Calculations on a (10-11)-oriented surface of La4InGa2 intermetallic (R-3m) (film 4.5 angstroms in thickness) with DFT (PBEsol) yield a D(E) averaged from about 0.2 eV below to about 0.2 eV above EF of 1.392 states/eV per atom. Calculations on a sheet of MoSSe with DFT (LDA) (remark: doubtful) yield an electron affinity χ of 4.73 eV. Calculations on a neutral Zn vacancy (site 3 of 3) in HfFe6Zn6 (C2/m) (26-atom cell) with DFT (PBEsol) (remark: doubtful: it relaxed to a cell whose proportions differ from the given one's by over 8%) yield a D(E) averaged from about 0.4 eV below to about 0.4 eV above EF of 0.792 states/eV per atom, a near-EF spin polarization of -21.35 %, a net μ_spin per cell of 21.87 Bohr magnetons and a maximum local spin moment of 2.058 Bohr magnetons. With DFT (PBEsol), we obtain for InCuGa2O4 (P-6m2) (remark: without LO-TO splitting) a top zone-centre optical mode of 714 cm^-1. With DFT (PBEsol), we obtain for H substituting for Ge in hexagonal-diamond Ge (P63/mmc) (1 in 48) a substitution energy of 1.83 eV. With DFT (PBEsol), we obtain for a (100)-oriented surface of AgCu2Al intermetallic (Pmmn) (film 12.9 angstroms in thickness) a D(E) averaged from about 0.2 eV below to about 0.2 eV above EF of 0.387 states/eV per atom. Calculations on Zr3GeO8 (I-42m) with B3LYP yield a calculated width of the largest electronic gap close to EF of 6.093 eV and a calculated energy separation between the highest filled and lowest empty states of 6.093 eV. Calculations on a Sn-for-Al substitution (Sn_Al) (5-fold site) in BaZnAl3 intermetallic (I4mm) (1-in-15 replacement) with DFT (r2SCAN) yield a unit-cell parameter a of 4.480 Å, a cell length c of 11.47 Å, a doped-site bond distance d_avg, averaged over the 5 nearest neighbours of 2.842 Å and a relative change in volume per atom of 1.325 %. Calculations on HfZrMoIr intermetallic (F-43m) with hybrid DFT (HSE06) (remark: doubtful: it includes the strain energy of another functional's geometry) yield a ΔEf of -0.64 eV per atom. Calculations on a sheet of Hf2Zr3S7Se3 (Cm) (1L nanosheet) with MS0 yield an E_vac − E_VBM of 6.22 eV. Calculations on monoclinic Ba2CoSi2O7 with r2SCAN+rVV10 yield a maximum local spin moment of 2.542 Bohr magnetons. Calculations on a Ba-for-Cs substitution (Ba_Cs) (next to 6 H) in Cs3H2Br (P-3m1) (1-in-12 replacement) with DFT (PBEsol) yield a calculated width of the largest electronic gap close to EF of 2.100 eV and a calculated energy separation between the highest filled and lowest empty states of 0.000 eV. With DFT (r2SCAN), we obtain for Fe9ReGe8 (iron rhenium germanide) (Cm) (middle pair) a D(E) averaged from about 0.4 eV below to about 0.4 eV above EF of 0.575 states/eV per atom, a near-EF spin polarization of -8.84 %, a net μ_spin per cell of 38.69 Bohr magnetons, a maximum local spin moment of 2.403 Bohr magnetons and a defect–defect interaction energy (negative if attractive) of 0.142 eV. Calculations on CsK2CdF5 (cesium potassium cadmium fluoride) (Immm) with DFT (PBEsol) yield a G_Hill of 15.84 GPa, a polycrystalline Young's modulus (Hill) of 41.66 GPa, a Poisson's ratio (Voigt–Reuss–Hill average) of 0.315, a longitudinal sound velocity vl (polycrystalline) of 3.837 km s⁻¹, a transverse elastic wave velocity in the polycrystal of 1.993 km s⁻¹ and a Debye temperature (elastic) of 247.3 K. Calculations on a (10-10)-oriented surface of VMoSi (vanadium molybdenum silicide) (P-62m) (film 5.7 angstroms in thickness) with hybrid DFT (HSE06) (remark: doubtful: it includes the strain energy of another functional's geometry) yield a surface energy of 2.72 J/m². With vdW-DF-cx, we obtain for a Sn-for-Al substitution (Sn_Al) (4-fold site) in Ba7Al4Ge9 (barium aluminum germanide) (Fmm2) (1-in-8 replacement) a D(E) averaged from about 0.4 eV below to about 0.4 eV above EF of 0.326 states/eV per atom. Calculations on Ag substituting for Ni (site 2 of 2) in Ni6ZnSn (P-6m2) (1 in 18) with DFT (r2SCAN) yield a D(E) averaged from about 0.4 eV below to about 0.4 eV above EF of 0.828 states/eV per atom and a maximum local spin moment of 0.340 Bohr magnetons. With DFT (r2SCAN), we obtain for a Cl-for-O substitution (Cl_O) (site 2 of 2) in TiSn2O6 (titanium tin oxide) (P4_2/mnm) (1-in-24 replacement) a net μ_spin per cell of 1 Bohr magnetons and a maximum local spin moment of 0.284 Bohr magnetons. Calculations on Rb2TeO2F4 (I4/m) with hybrid DFT (HSE06) yield a calculated width of the largest electronic gap close to EF of 5.338 eV and a calculated energy separation between the highest filled and lowest empty states of 5.338 eV. Calculations on a (10-10)-oriented surface of BaRh2In intermetallic (P6_3/mmc) (film 8.0 angstroms in thickness) with optB88-vdW yield a vacuum work function of 2.70 eV. Calculations on a (110)-oriented surface of MoAl4 intermetallic (I4/m) (film 9.3 angstroms in thickness) with TM (remark: doubtful: it includes the strain energy of another functional's geometry) yield a surface energy of 2.00 J/m². Calculations on a neutral P vacancy defect (Vac_P) in SrPt3P (strontium platinum phosphide) (Pm) (supercell size: 30 atoms) with r2SCAN+rVV10 yield a D(E) averaged from about 0.4 eV below to about 0.4 eV above EF of 0.349 states/eV per atom. Calculations on AgSbH4F2 (I4/mmm) with DFT (LDA) (remark: doubtful: it includes the strain energy of another functional's geometry) yield a ΔEf of -0.51 eV per atom. When MnCo2Ge (Fm-3m) is measured, the ordered moment is 3.25 μB (for Mn, XMCD). With BLYP, we obtain for MnCo2Ge (Fm-3m) a D(E) averaged from about 0.4 eV below to about 0.4 eV above EF of 0.388 states/eV per atom, a near-EF spin polarization of 64.63 % and a maximum local spin moment of 3.004 Bohr magnetons. Calculations on an Ag-for-Pd substitution (Ag_Pd) in HfPd intermetallic (Cmcm) (1-in-12 replacement) with DFT (LDA) yield a D(E) averaged from about 0.4 eV below to about 0.4 eV above EF of 0.774 states/eV per atom. Calculations on HfPt3S8 (C2/m) with r2SCAN+D3(BJ) yield an atomic volume of 20.2 Å³ per atom. With hybrid DFT (HSE06), we obtain for the (101) surface of TaAl (I41/amd) (10.7 Å film) (remark: doubtful: it includes the strain energy of another functional's geometry) a surface energy of 2.20 J/m². Calculations on TiPdIn intermetallic (P-62m) with DFT (r2SCAN) (remark: doubtful; without LO-TO splitting) yield a top zone-centre optical mode of 227 cm^-1. Calculations on PdPt5B4 (palladium platinum boride) (C2) with DFT (PBEsol) yield an atomic volume of 12.1 Å³ per atom. Calculations on Ag4Cu intermetallic (P4/nmm) with AM05 (remark: doubtful: it includes the strain energy of another functional's geometry) yield a ΔEf of 0.06 eV per atom. With DFT (r2SCAN), we obtain for a (100)-oriented surface of Y3Ge2 (yttrium germanide) (P4/mbm) (film 11.3 angstroms in thickness) a surface energy of 1.33 J/m². Calculations on Au6Ag5Cu (Immm) with HSE12s yield a D(E) averaged from about 0.4 eV below to about 0.4 eV above EF of 0.228 states/eV per atom.